Calculated properties

Within optB88-vdW, claudetite I (arsenic trioxide) is found to have a theoretical minimum vertical gap between the valence and conduction bands of 3.90 eV. As measured, As2O3 (P21/c) has a band gap of 4.0 eV (monoclinic).
Within G0W0 from HSE06, LaSbS2Br2 (P21/c, no. 14) (r2SCAN+rVV10 optimized structure) is found to have a theoretical minimum vertical gap between the valence and conduction bands of 3.65 eV.
Ba2RbP5O15 (Pc, no. 7) (structure relaxed at the r²SCAN level) was studied in evGW0, where its theoretical minimum vertical gap between the valence and conduction bands equals 9.19 eV.
Within TASK, TaTlS3 (Pnma, no. 62) (structure relaxed at the r²SCAN level) is found to have a theoretical minimum vertical gap between the valence and conduction bands of 1.11 eV. As measured, TaTlS3 (Pnma) has a band gap of 0.78 eV (chain structure of edge-sharing double octahedra, powder, optical measurement).
jalpaite (CuAg3S2) (structure relaxed at the r²SCAN level) was studied in DD-RSH-CAM with spin-orbit coupling, where its theoretical minimum vertical gap between the valence and conduction bands equals 1.04 eV. Experiment gives it a band gap of 1.05 eV (jalpaite, 298 K, direct).
chromium(II) fluoride (P21/c, no. 14) was studied in HSE06+D3 (remark: D3 may have made this false), where its theoretical minimum vertical gap between the valence and conduction bands equals 3.93 eV.
barium magnesium fluoride (Cmc21, no. 36) was studied in PBE0, where its theoretical minimum vertical gap between the valence and conduction bands equals 10.00 eV. Experiment gives it an optical gap of 9.5 eV (absorption onset from transmission and excitation spectra).
ZrSeS (P3m1, no. 156) was studied in r²SCANh, where its theoretical minimum vertical gap between the valence and conduction bands equals 2.12 eV.